Calculated properties

According to DFT-r2SCAN, B2 RhAl (space group Pm-3m) (remark: metallic, and in good metals electrons carry most of the heat) has an electronic thermal conductivity by Wiedemann Franz at 300 K of 170 W/(m K), a bulk over shear modulus of 1.84, a longitudinal sound speed of 6.75 km/s, a transverse sound speed of 3.79 km/s, a mean sound speed of 4.22 km/s, a Debye temperature of 531 K and a minimum lattice thermal conductivity of 1.4 W/(m K). According to DFT-r2SCAN, MoCoRu2 (space group P4/mmm, #123) (remark: metallic, and in good metals electrons carry most of the heat) has an electronic thermal conductivity by Wiedemann Franz at 300 K of 55 W/(m K), a bulk over shear modulus of 1.85, a longitudinal sound speed of 6.36 km/s, a transverse sound speed of 3.56 km/s, a mean sound speed of 3.96 km/s, a Debye temperature of 499 K and a minimum lattice thermal conductivity of 1.3 W/(m K). According to DFT-r2SCAN, Zr2RuZn (space group P4/mmm, #123) (remark: metallic, and in good metals electrons carry most of the heat) has an electronic thermal conductivity by Wiedemann Franz at 300 K of 27 W/(m K), a bulk over shear modulus of 2.32, a longitudinal sound speed of 5.33 km/s, a transverse sound speed of 2.79 km/s, a mean sound speed of 3.12 km/s, a Debye temperature of 355 K and a minimum lattice thermal conductivity of 0.89 W/(m K). At the DFT-r2SCAN level, LaNiSi2 (space group Cmcm, #63) (remark: metallic, and in good metals electrons carry most of the heat) shows an electronic thermal conductivity by Wiedemann Franz at 300 K of 31 W/(m K), a bulk over shear modulus of 1.61, a longitudinal sound speed of 5.98 km/s, a transverse sound speed of 3.48 km/s, a mean sound speed of 3.86 km/s, a Debye temperature of 439 K and a minimum lattice thermal conductivity of 1.0 W/(m K). Experiment gives it a Debye temperature of 451 K (calorimetric, low-temperature heat capacity). At the DFT-r2SCAN level, Hf4AlC3 (space group P63/mmc, #194) (remark: metallic, and in good metals electrons carry most of the heat) shows an electronic thermal conductivity by Wiedemann Franz at 300 K of 37 W/(m K), a bulk over shear modulus of 1.24, a longitudinal sound speed of 5.77 km/s, a transverse sound speed of 3.60 km/s, a mean sound speed of 3.97 km/s, a Debye temperature of 483 K and a minimum lattice thermal conductivity of 1.2 W/(m K). At the DFT-r2SCAN level, WB4 (space group P63/mmc, #194) (remark: metallic, and in good metals electrons carry most of the heat) shows an electronic thermal conductivity by Wiedemann Franz at 300 K of 56 W/(m K), a bulk over shear modulus of 1.33, a longitudinal sound speed of 8.19 km/s, a transverse sound speed of 5.02 km/s, a mean sound speed of 5.54 km/s, a Debye temperature of 816 K and a minimum lattice thermal conductivity of 2.5 W/(m K). At the DFT-r2SCAN level, Hf3GaC2 (space group P63/mmc, #194) (remark: metallic, and in good metals electrons carry most of the heat) shows an electronic thermal conductivity by Wiedemann Franz at 300 K of 35 W/(m K), a bulk over shear modulus of 1.31, a longitudinal sound speed of 5.43 km/s, a transverse sound speed of 3.34 km/s, a mean sound speed of 3.69 km/s, a Debye temperature of 445 K and a minimum lattice thermal conductivity of 1.1 W/(m K). At the DFT-r2SCAN level, LaYGaGe (space group Amm2) (remark: metallic, and in good metals electrons carry most of the heat) shows an electronic thermal conductivity by Wiedemann Franz at 300 K of 10 W/(m K), a bulk over shear modulus of 1.48, a longitudinal sound speed of 4.61 km/s, a transverse sound speed of 2.75 km/s, a mean sound speed of 3.04 km/s, a Debye temperature of 308 K and a minimum lattice thermal conductivity of 0.65 W/(m K). According to DFT-r2SCAN, PrZn5 (space group P6/mmm, #191) (remark: metallic, and in good metals electrons carry most of the heat) has an electronic thermal conductivity by Wiedemann Franz at 300 K of 25 W/(m K), a bulk over shear modulus of 2.01, a longitudinal sound speed of 4.38 km/s, a transverse sound speed of 2.39 km/s, a mean sound speed of 2.67 km/s, a Debye temperature of 307 K and a minimum lattice thermal conductivity of 0.76 W/(m K). According to DFT-r2SCAN, Mg6InSn (space group P4/mmm, #123) (remark: metallic, and in good metals electrons carry most of the heat) has an electronic thermal conductivity by Wiedemann Franz at 300 K of 92 W/(m K), a bulk over shear modulus of 1.81, a longitudinal sound speed of 4.77 km/s, a transverse sound speed of 2.69 km/s, a mean sound speed of 2.99 km/s, a Debye temperature of 317 K and a minimum lattice thermal conductivity of 0.72 W/(m K). At the DFT-r2SCAN level, Sc2MgZn (space group P4/mmm, #123) (remark: metallic, and in good metals electrons carry most of the heat) shows an electronic thermal conductivity by Wiedemann Franz at 300 K of 18 W/(m K), a bulk over shear modulus of 1.86, a longitudinal sound speed of 5.46 km/s, a transverse sound speed of 3.05 km/s, a mean sound speed of 3.40 km/s, a Debye temperature of 367 K and a minimum lattice thermal conductivity of 0.85 W/(m K). According to DFT-r2SCAN, ScPd2Zn (space group P4/mmm, #123) (remark: metallic, and in good metals electrons carry most of the heat) has an electronic thermal conductivity by Wiedemann Franz at 300 K of 41 W/(m K), a bulk over shear modulus of 2.94, a longitudinal sound speed of 4.83 km/s, a transverse sound speed of 2.33 km/s, a mean sound speed of 2.62 km/s, a Debye temperature of 311 K and a minimum lattice thermal conductivity of 0.84 W/(m K).